| compound | symmetry | system | method | result | experiment |
|---|---|---|---|---|---|
| GaAl2AsSb2(11-20) slab | P3m1, #156 | 6.4 Å thick film | HSE06@PBE | calculated band gap 0.71 eV | - |
| fluorite cadmium fluoride(110) slab | - | 9.4 Å thick film | DFT (PBE) | calculated minimum vertical band gap 2.853 eV | bulk CdF2 (Fm-3m): smallest direct gap = 8.4 eV |
| ThGe2 | - | (001) film, about 10 Å thick, with Sc for the outermost Th | DFT (PBEsol) | work function φ 3.89 eV | - |
| tetragonal tungsten trioxide(100) slab | P4/ncc, #130 | 7.9 Å thick film | DFT (PBEsol) | conduction band minimum below the vacuum level 6.91 eV | WO3 (P21/c): electron affinity = 6.4 eV |